* magnesium bismuth hafnium oxide MgBi₂HfO₆ (R3), +4.5% shear strain between [11-20] and [0001]: DD-RSH-CAM theoretical direct band gap 5.370 eV
* Ti-Nb-Co compound Ti₄NbCo₃ (P4/mmm): r²SCAN+rVV10 (remark: doubtful: the cells may be in different spin or electronic states, so their differences needn't come from the stated change) average volume per atom 14.3 Å³/atom
* titanium iron silicide TiFe₂Si (Fm3̄m): DFT (r2SCAN) min. optical phonon freq. at Γ (imag. as negative) 313.6 1/cm
* Ga₃BN₄ (P4̄3m): WC theoretical bandgap energy 2.48 eV
* CdZnSi₂As₄ (I4̄), -1% biaxial strain in the (100) plane: DFT (PBEsol) min. optical phonon freq. at Γ (imag. as negative) 54.70 1/cm
* palladium silicide Pd₂Si (P4/nmm): DFT (r2SCAN) e-ph resistivity at 300 K (I ∥ ab) 19.00 μΩ-cm, ρc (phonon-limited, 300 K) 21.93 μΩ-cm, dimensionless electron–phonon coupling λel-ph 0.225, 300 K electron mean free path 16.03 nm; vs experimental value: Pd2Si (Fe2P type, P-62m): resistivity 18.9 μΩ cm (single crystal, in the basal plane, 298 K); Pd2Si (P-62m): resistivity 13.73 μΩ cm (single crystal, along c, 293 K)
* Ca₂GaIO₆ (R3): SevenNet-0 (machine-learned potential) enthalpy of formation -1.86 eV/atom
* AgCNS (Pnnm), +1.5% biaxial strain in the (001) plane: DFT (r2SCAN) average volume per atom 20.4 Å³/atom; vs experimental value: unstrained AgCNS (Pnnm): volume 20.16 Å³/atom (diffraction)
* sodium barium iridium hydride NaBaIrH₆ (F4̄3m): PET-MAD-S 1.6 (machine-learned potential) average volume per atom 13.2 Å³/atom
* magnesium arsenide MgAs₂ (I4₁22), on the lattice of CdAs2: hybrid DFT (HSE06) theoretical direct band gap 1.423 eV
* Cs₄Br₃I (Cmmm): r²SCAN+SOC average volume per atom 51.4 Å³/atom
* InGa₃P₂Sb₂ (C2): DFT (PBEsol) hole effective mass mh* harmonically averaged over directions 0.086 m0, G_VRH 35.92 GPa, isotropic Young's modulus in the Voigt–Reuss–Hill (VRH) scheme 90.44 GPa, ν (Hill average) 0.259, theoretical Vickers hardness (Hv, empirical model) 5.424 GPa
* Sc2S (P4/nmm): TM enthalpy of formation -1.32 eV/atom
* niobium manganese telluride NbMnTe₄ (P2/m), on the lattice of IrMnTe4: hybrid DFT (HSE06) density of states N(E) averaged over approximately EF ± 0.2 eV 0.311 states/eV per atom, spin polarization near the Fermi level 65.34 %, maximum local spin moment 4.111 Bohr magnetons
* Y-Pd-Al compound YPd₂Al₃ (P6/mmm), +3% biaxial strain in the (10-10) plane, other dimensions held: hybrid DFT (HSE06) min. optical phonon freq. at Γ (imag. as negative) 110.5 1/cm
* AlGa₃N₂Sb₂ (P3m1): DFT (PBEsol) enthalpy of formation -0.08 eV/atom
* sodium calcium lanthanum fluoride NaCaLaF₆ (P3), -1% biaxial strain in the (0001) plane: DFT (r2SCAN) out-of-plane strain normal to (0001) 0.821 %
* barium tin telluride Ba₂SnTe₃ (P3̄m1): rev-vdW-DF2 theoretical bandgap energy 1.12 eV
* In₈N₅P₃ (P3m1): DFT (r2SCAN) average volume per atom 19.0 Å³/atom
* Al₂Ge₂Se₃S (Fmm2): OFR2 enthalpy of formation -0.53 eV/atom
* yttrium titanium nitride YTi₂N₃ (I4/mmm): DFT (PBEsol) average volume per atom 11.0 Å³/atom
* CdZn₃S₃Te (P3m1), -1.5% uniaxial strain along [1-100]: DFT (PBEsol) average volume per atom 22.5 Å³/atom
* cubic antiperovskite Mg₃NSb: DFT (r2SCAN) average volume per atom 16.3 Å³/atom
* barium indium antimonide BaIn₃Sb (I4mm): hybrid DFT (HSE06) density of states N(E) averaged over approximately EF ± 0.4 eV 0.371 states/eV per atom